Computed values

At the G0W0 with spin-orbit coupling level, MgIn2GeN4 in Pc, no. 7 shows a calculated band gap of 2.26 eV.

At the HSE06 hybrid DFT level, MgSn2O5 in Cmcm, no. 63 shows a calculated band gap of 3.60 eV.

At the GW (G₀W₀@HSE06) level, Ag2Se in Pnma (start: HSE06) shows a calculated band gap of 0.25 eV. Experiment gives Ag2Se (P212121) a band gap of 0.08 eV (293 K).

According to DD-RSH-CAM with spin-orbit coupling, pyrite-type magnesium ditelluride has a calculated band gap of 1.85 eV.

At the HSE06 hybrid DFT level, NaInS2 in Pna2_1, no. 33 shows a calculated band gap of 3.17 eV. When NaInS2 (R-3m) is measured, the band gap is 2.3 eV.

At the DD-r2SCANH with spin-orbit coupling level, MgZnS2 in Pna21 shows a calculated band gap of 4.87 eV.

According to DFT (PBEsol), Sr2PdSn6 in Cmce, no. 64 has a calculated band gap of 0.00 eV.

According to HSE06 hybrid DFT, BiSbTe2S in R3m, no. 160 has a calculated band gap of 0.54 eV.

At the r2SCAN meta-GGA level, GaAlO3 in Pna21 shows a calculated band gap of 4.35 eV. As measured, GaAlO3 (alloy, R-3c) has a band gap of 6.45 eV (film, XPS energy-loss onset).

According to an optimally tuned hybrid with spin-orbit coupling, BaCu2Se2 in Pnma has a calculated band gap of 2.03 eV. When BaCu2Se2 (Pnma) is measured, the optical gap is 1.8 eV (roughly, at room temperature, by optical transmission and diffuse reflectance, on a polycrystal).

According to HSE06 hybrid DFT, La4NiSi5O18 in Pm, no. 6 has a calculated band gap of 1.52 eV.

At the HSE06 hybrid DFT level, RbGaO2 in Pbca, no. 61 shows a calculated band gap of 4.84 eV.